Calculated properties

Crystal	Space group	Case	Functional	Volume per atom [A^3/atom]	experimental value
Cu4TiS4	#121	(001)-plane biaxial strain: -1.5%	DFT (PBEsol)	16	-
CaCu5-type LaNi5	P6/mmm	-1% biaxial strain in the (0001) plane	CHGNet 0.3.0 (machine-learned potential)	14	unstrained LaNi5 (P6/mmm): volume = 14.42 Å³/atom (diffraction)
Fe7Mn	#187	-	MACE-MPA-0 (machine-learned potential)	10	-
Ga2LuAlO6	#146	-	DFT (PBE)	11	-
GeHf2O6	#5	(100)-plane biaxial strain: +3.6%	DFT (PBE)	23	-
CaPd5	#191	-	DFT (PBEsol)	17	volume = 16.15 Å³/atom (diffraction)
MnS	#119	(001)-plane biaxial strain: -2.25%	PET-OMat-S (machine-learned potential)	22	unstrained MnS (F-43m): volume = 21.95 Å³/atom (diffraction)
Er2Mn2O7 pyrochlore	-	-	PBE+U	11	volume = 10.94 Å³/atom (diffraction)
Ni5Te8	P-3m1	+1.6% biaxial strain in the (11-20) plane	DFT (PBE)	22	-
Nb3HfO8	#71	-	MACE-MPA-0 (machine-learned potential)	12	-
MgZnO2	#166	-	r2SCAN meta-GGA	10	-
MgZn	P-6m2	-	r2SCAN meta-GGA	18	-
fct PtFe	-	-	DFT (PBE)	14	volume = 13.70 Å³/atom (diffraction)
SnHfO4	#113	-	r2SCAN meta-GGA	12	-
TaNbCN	#156	+0.75% [0001] uniaxial strain	DFT (PBEsol)	13	-
LaAu2Si2	#139	-	CHGNet 0.3.0 (machine-learned potential)	20	volume = 19.15 Å³/atom (diffraction)
Li4NiPdAs4	#12	(001)-plane biaxial strain: -1%	DFT-LDA	16	-
rhombohedral Sb2Se3	-	-	DFT-LDA	26	Sb2Se3 (Pnma): volume = 27.09 Å³/atom (diffraction)
GeSi5	#187	-	r2SCAN meta-GGA	20	-
Hg3ZnS2Se2	#156	-	DFT (PBEsol)	26	-
Hf3GeO8	#65	-	MACE-MPA-0 (machine-learned potential)	11	-
CoNi3Cu2Sn6	P-3m1	-	DFT-LDA	17	-
TaNbC	P-3m1	-1.5% biaxial strain in the (11-20) plane	DFT (PBE)	14	-
Sn2S3Se	#8	(100)-plane biaxial strain: +0.75%	r²SCAN+D3(BJ)	24	-
Ta2ZrN3	P-62m	-	PET-OMAD-S (machine-learned potential)	12	-
antiperovskite Sc3InN	-	(001)-plane biaxial strain: -3%	PET-MAD-S 1.6 (machine-learned potential)	17	unstrained Sc3InN (Pm-3m): volume = 17.60 Å³/atom (diffraction)
PtPdNi2	#12	-	DFT (PBEsol)	13	-
K2NaAsCl6	#225	-	PET-MAD-S 1.6+D3(BJ) (machine-learned potential)	27	-
Sn6PAs3	#166	-	DFT (PBEsol)	29	-
Cd2SeTe	#156	(0001)-plane biaxial strain: +1.6%	DFT (PBEsol)	31	-
FeCoF4	Cmmm	-1.6% uniaxial strain along [010]	SevenNet-0 (machine-learned potential)	12	-
CaTa2O6	#136	(100)-plane biaxial strain: +2.4%	CHGNet 0.3.0 (machine-learned potential)	13	unstrained CaTa2O6 (Pnma): volume = 12.41 Å³/atom (diffraction)